Ag2SiSe2Te (Cmc21) / r²SCAN / theoretical Eg^dir: 1.124 eV
ordered Ga₀.₂₅Al₀.₇₅N (#115) / GLLB-SC / theoretical Eg^dir: 5.378 eV; vs experiment: Ga0.25Al0.75N (alloy, P63mc): band gap 5.2 eV (film, doped, 295 K, photoluminescence)
half-Heusler RhScTe, +0.75% biaxial strain in the (001) plane / rev-vdW-DF2 / theoretical Eg^dir: 0.243 eV
Ta₂Mg₃O₈ (#166) / BLYP / theoretical Eg^dir: 4.724 eV